At the hybrid DFT (HSE06) level, SrNiSiGe2 (space group Fmm2) shows a calculated bandgap energy of 0.00 eV.

At the rMS-RPBEl level, InGa5Sb6 (space group R3) shows a calculated bandgap energy of 0.00 eV.

According to DD-PBE0, Ag6AsPS8 (space group Pm) (ε_[100] = -1.6%, uniaxial) has a calculated bandgap energy of 1.79 eV.

At the hybrid DFT (HSE06) level, Mg2CdHgTe4 (space group I-4) shows a calculated bandgap energy of 1.93 eV.

According to hybrid DFT (HSE06), MgLi2SnTe4 (space group I-4) (at 2 GPa) has a calculated bandgap energy of 1.94 eV.

At the hybrid DFT (HSE06) level, Fe2P2O7 (space group C2/m) (remark: doubtful: the run may have ended in a false, metastable or unconverged electronic or spin state) shows a calculated bandgap energy of 1.17 eV.

According to HSE06+D3(BJ), ZrP2O6F2 (space group P-3m1) has a calculated bandgap energy of 6.09 eV.

According to hybrid DFT (HSE06), Cd2GeSiAs4 (space group I-4) (pressurized to 3 GPa) has a calculated bandgap energy of 1.21 eV.

According to PBE0, MgCd4S5 (space group Imm2) has a calculated bandgap energy of 3.13 eV.

At the rev-vdW-DF2 level, Ti4SiCN2 (space group Pmm2) (on the lattice of Mo4SiCN2) shows a calculated bandgap energy of 0.00 eV.

At the hybrid DFT (HSE06) level, Pd3Pt (space group I4/mmm) shows a calculated bandgap energy of 0.00 eV.

At the r2SCAN+D3(BJ)-ATM level, Na2Ge2O5 (space group C2/m) shows a calculated bandgap energy of 2.78 eV.

At the vdW-DF2 level, LiGaSbH (space group P3m1) shows a calculated bandgap energy of 0.59 eV.

According to DFT (r2SCAN), CaPdSn (space group P4/nmm) has a calculated bandgap energy of 0.00 eV.

According to DFT (PBEsol), VTaMoRu (space group P4mm) has a calculated bandgap energy of 0.00 eV.

According to DFT (r2SCAN), Ga3AsN2 (space group Cmc21) has a calculated bandgap energy of 1.77 eV.

According to HISS, Hf6PtAl2 (space group P-62m) has a calculated bandgap energy of 0.00 eV.

At the SG4 level, Sn5C4Ge (space group Cm) shows a calculated bandgap energy of 0.00 eV.

At the LAK level, InGaAl2Sb4 (space group P-4m2) shows a calculated bandgap energy of 0.78 eV.

According to hybrid DFT (HSE06), SrZnGaN (space group P4/nmm) has a calculated bandgap energy of 0.00 eV.

According to N12, HfPdAl2 (space group P4/mmm) (in the HfPdGa2 lattice) has a calculated bandgap energy of 0.00 eV.

According to PBE0-1/3, Cd3ZnTe4 (space group Amm2) (ε_[100] = -3%, uniaxial) has a calculated bandgap energy of 2.65 eV.

At the rVV10 level, Y2CBr2 (space group R-3m) shows a calculated bandgap energy of 0.86 eV.

Experimentally, CdP2 (P43212) has a band gap of 2.06 eV (single crystal, 300 K). At the evGW0@PBEsol level, CdP2 (space group I4122) shows a calculated bandgap energy of 1.21 eV.

According to hybrid DFT (HSE06), Ti2Ru3In (space group P4/mmm) has a calculated bandgap energy of 0.00 eV.

According to evGW0@r2SCAN, Sr6SnPbNF (space group F-43m) has a calculated bandgap energy of 0.54 eV.

At the hybrid DFT (HSE06) level, Pb2Si3 (space group C2/m) shows a calculated bandgap energy of 0.00 eV.

According to DSH, CaMgTl2Br5Cl (space group P1) has a calculated bandgap energy of 5.74 eV.

At the hybrid DFT (HSE06) level, Ga7As6Sb (space group R3m) shows a calculated bandgap energy of 0.48 eV.

At the hybrid DFT (HSE06) level, AuHg2InTe4 (space group I-42m) (in the AgHg2InTe4 lattice) shows a calculated bandgap energy of 0.00 eV.

In experiments on unstrained LiTaO3 (R3c), the band gap is 4.64 eV (optical absorption edge). At the SCAN0 level, LiNbO3-type LiTaO3 ((10-10) biaxial strain, ε = -0.8%) shows a calculated bandgap energy of 6.43 eV.

At the hybrid DFT (HSE06) level, Sc3Bi2Se (space group Immm) (in the Sc3Sb2Se lattice) shows a calculated bandgap energy of 0.00 eV.